Calculated properties

- WMo<sub>3</sub>Se<sub>6</sub>Te<sub>2</sub> (space group P3m1, #156), +1% uniaxial strain parallel to [1-100]: rev-vdW-DF2 (remark: doubtful) CBM effective mass 0.58 m₀
- MnRuPt3Ni3 (space group P4mm), +2% biaxial strain in the (001) plane: DFT (PBE) net magnetization 0.98 μB per atom
- MgZnO<sub>2</sub> (space group P3m1, #156): MACE-MPA-0 (machine-learned potential) energy relative to the Pmc21 phase 4.60 meV per atom
- L10 NiFe, +0.8% uniaxial strain parallel to [001]: EAM (force field) mean atomic volume 11.3 Å^3/atom; vs lab value: unstrained NiFe (P4/mmm): volume 11.49 Å³/atom (diffraction)
- GeSiCSn (space group Pm, #6), -0.5% biaxial strain parallel to (010): DFT (PBEsol) length of lattice vector a 6.667 Å, unit cell dimension b 3.288 Å, unit-cell parameter c 6.728 Å, mass per unit volume 5.341 g cm⁻³, ⟨d<sub>NN</sub>⟩ 2.094 Å, distance from silicon to the closest atom in its first coordination shell 1.839 Å
- MgSn<sub>3</sub>Cd<sub>2</sub>O<sub>6</sub> (space group P4mm, #99), at a pressure of 3 GPa: PBE+D3(BJ) computed bandgap energy 0.26 eV
- chalcopyrite CdSiAs2 (space group I-42d): PBE+D3(BJ) wavenumber of the lowest-lying optical phonon at the Brillouin zone centre (negative if imaginary) 40.06 cm^-1
- Pt<sub>8</sub>Ge<sub>3</sub>Si<sub>5</sub> (space group Pm, #6), +0.5% biaxial strain parallel to (001): DFT (PBE) mean atomic volume 16.0 Å^3/atom
- C (space group R-3m, #166): WC computed bandgap energy 0.00 eV; vs lab value: C (diamond, Fd-3m): band gap 5.5 eV
- Ru2NiAl (space group Fm-3m), at 4 GPa: DFT (PBEsol) mean atomic volume 12.4 Å^3/atom
- NbWMo (space group P3m1, #156), -1% biaxial strain parallel to (0001): SCAN ⟨v<sub>F</sub>⟩ 7.910 10⁵ m/s, total energy per atom referenced to zero strain 3.091 meV per atom, average in-plane stress (σ<sub>xx</sub> + σ<sub>yy</sub>)/2 (tensile > 0) -3.005 GPa
- Ga<sub>2</sub>PAs (space group P-4m2, #115), fixed In<sub>2</sub>PAs cell: PET-OMAD-S (machine-learned potential) wavenumber of the lowest-lying optical phonon at the Brillouin zone centre (negative if imaginary) 91.95 cm^-1
- AuAlTi<sub>2</sub>O<sub>6</sub> (space group Pmm2, #25): DFT (PBEsol) (remark: doubtful) unit cell dimension b 8.179 Å, unit-cell parameter c 4.946 Å
- Ge<sub>3</sub>Sb<sub>5</sub> (space group P4mm, #99): DFT (PBE) (remark: doubtful) density of states within about 0.2 eV of the Fermi energy 0.306 states/eV per atom
- WMo3S8 (space group Pmm2), +2% biaxial strain in the (010) plane: rev-vdW-DF2 CBM effective mass 0.63 m₀
- SnSi<sub>7</sub> (space group Pmm2, #25): SevenNet-l3i5 (machine-learned potential) mean atomic volume 22.1 Å^3/atom
- α-GeTe (space group R3m, #160): DFT (PBEsol) (remark: doubtful: the gap is so narrow that the bands may be inverted) CBM effective mass 0.11 m₀
- SnSi<sub>3</sub>O<sub>8</sub> (space group P2/m, #10): DFT (PBE) length of lattice vector a 4.352 Å, unit cell dimension b 2.830 Å, unit-cell parameter c 8.853 Å, mass per unit volume 5.040 g cm⁻³, ⟨d<sub>NN</sub>⟩ 1.829 Å, angle between the a and c axes of the conventional cell 90.35 deg
- InTe (space group Fm-3m), -3% uniaxial strain along [001]: PET-OMat-S (machine-learned potential) total energy per atom referenced to zero strain 5.129 meV per atom, applied uniaxial stress (σ > 0 for tension) -1.891 GPa
- In2GaAsSb2 (space group Imm2): DFT (PBE) ΔE<sub>f</sub> -0.15 eV atom⁻¹
- SrRu<sub>2</sub>TiO<sub>6</sub> (space group P4/mmm, #123): DFT (PBEsol) net magnetization 0.12 μB per atom
- TeMoO<sub>6</sub> (space group P2<sub>1</sub>/m, #11): revTPSS (remark: doubtful) density of states within about 0.4 eV of the Fermi energy 0.121 states/eV per atom
- SnSi<sub>3</sub>C<sub>4</sub> (space group Amm2, #38), +4.5% uniaxial strain parallel to [001]: DFT (PBE) computed direct gap E<sub>g</sub>,dir 1.460 eV
- Sn2Ta2TiSe10 (space group P3m1): vdW-DF-cx mean atomic volume 23.6 Å^3/atom